Simulation summary

Formula & Symmetry & System & Functional & Remark & Magnetic moment [μB/atom] & measured \\
\hline
Pd$_{2}$CoAuAs$_{2}$ & P-4m2, tetragonal & - & hybrid DFT (HSE06) & - & 0.39 & - \\
FeGa$_{2}$AsS$_{3}$ & Cm, monoclinic & - & DFT (r2SCAN) & not the ground state & 0.71 & - \\
SmKSe$_{2}$ & R-3m, rhombohedral & - & hybrid DFT (HSE06) & - & 1.25 & - \\
TlNi$_{2}$Fe$_{2}$ & R-3m, rhombohedral & - & DFT (LDA) & - & 1.32 & - \\
Ni$_{3}$Cu$_{3}$Pt$_{2}$ & Fmmm, orthorhombic & - & HSEsol & - & 0.43 & - \\
SnAl$_{2}$Fe$_{3}$ & P-3m1, trigonal & - & LDA (VWN) & - & 0.16 & - \\
CoMn$_{2}$ & P-3m1, trigonal & - & DFT-PBEsol & doubtful & 1.59 & - \\
Mn$_{3}$HgSe$_{3}$Te & P3m1, trigonal & - & AM05 & not the ground state & 1.87 & - \\
Ni$_{10}$CrV & C2/m, monoclinic & - & DFT (r2SCAN) & doubtful & 0.48 & - \\
Cu$_{2}$TiY & P4/mmm, tetragonal & on the lattice of YTiRu2 & HSE12s & - & 0.38 & - \\
Cr$_{2}$SrSb$_{2}$ & P-3m1, trigonal & - & DFT-PBEsol & - & 1.59 & - \\
Co2FeSi & Fm-3m & +1.5% biaxial strain in the (001) plane & DFT-PBEsol & - & 1.31 & unstrained Co2FeSi (L2_1 Heusler, Fm-3m): saturation moment per atom = 1.492 μB (5 K, SQUID magnetometry) \\